Computed values

formula, space group, system, theory, remark, result, lab value
WCr, Imma, "(001) surface, 17.0 Å film", r²SCAN, -, average nearest-neighbor distance 2.567 angstrom; z_max − z_min of the slab's atomic positions 14.87 angstrom; minimum nearest-neighbour distance 2.490 angstrom, -
SnSe, P21/m, "sheet, 4 layers", EV93, "doubtful: the cells may differ in a second way, such as a distortion that only some of them made, so their differences needn't come from the stated change", directionally averaged hole effective mass (harmonic mean) 0.166 m0, -
dicalcium germanate (Ca2GeO4), "Fddd, No. 70", -, SevenNet-0 (machine-learned potential), -, cell volume per atom 14.4 A^3/atom, "Ca2GeO4 (Pnma): volume 14.46 Å³/atom (295 K, diffraction)"
In3N2P, "Cmc21, No. 36", "Cd incorporated on the In sublattice (Cd_In) (site 3 of 3), 1 out of 12", LDA, doubtful: it includes the strain energy of another functional's geometry, substitution energy E_sub 0.97 eV, -
MnAlSi, "P4/nmm, No. 129", -, PET-OMat-S (machine-learned potential), -, cell volume per atom 13.9 A^3/atom, -
HfNb2P, "Cmcm, No. 63", -, PET-OMat-S (machine-learned potential), -, cell volume per atom 17.6 A^3/atom, -
ordered Ga0.75Al0.25As, "Cm, No. 8", "Se incorporated on the As sublattice (Se_As) (site 1 of 4), with 12.5% selenium", r²SCAN, -, unit-cell edge length a 14.93 angstrom; b 4.025 angstrom; unit-cell parameter c 6.971 angstrom; average distance from the dopant site to its 4 nearest neighbors 2.557 angstrom; change in average atomic volume 1.445 %, -
Al5N2PSbAs, "Cm, No. 8", -, r²SCAN, -, E_f -0.62 eV per atom, -
Y2IrIn, P4/mmm, -, GGA-PBEsol, -, cell volume per atom 22.6 A^3/atom, -
Sb2SeTe2, "P21/m, No. 11", -, HSE06+D3(BJ), -, calculated largest energy gap near the Fermi level 0.611 eV; calculated occupied-unoccupied gap 0.611 eV, "Sb2SeTe2 (R-3m): band gap 0.34 eV (296 K, optical transmission)"
Sc5Pd2As, Fmmm, "neutral Sc vacancy (11-fold site), 32-atom cell", GGA-PBEsol, -, density of states within about 0.4 eV of the Fermi energy 0.976 states/eV per atom, -
Cd3Se2Te, "Imm2, No. 44", "(100) surface, d_slab = 13.2 Å", HSE06, -, calculated VBM–CBM gap 1.97 eV, -
Nb6InS8, "P3, No. 143", "neutral In-on-S antisite defect (In_S) (site 4 of 4), supercell of 30 atoms", r²SCAN, -, density of states within about 0.4 eV of the Fermi energy 0.338 states/eV per atom, -
fluorite-type PtIn2, -, "Co incorporated on the Pt sublattice (Co_Pt), 1 out of 8", optB88-vdW, -, density of states within about 0.4 eV of the Fermi energy 0.452 states/eV per atom, -
La4RuZn3, "Fmmm, No. 69", -, r²SCAN, -, density of states within about 0.4 eV of the Fermi energy 0.716 states/eV per atom, -
FeAl, Pm-3m, "Ga substituting for Fe, 1 in 16", GGA-PBEsol, -, density of states within about 0.4 eV of the Fermi energy 1.041 states/eV per atom; electron spin polarization in an energy window around EF -49.66 %; cell spin magnetic moment 8.351 Bohr magnetons; maximum local spin moment 1.278 Bohr magnetons, -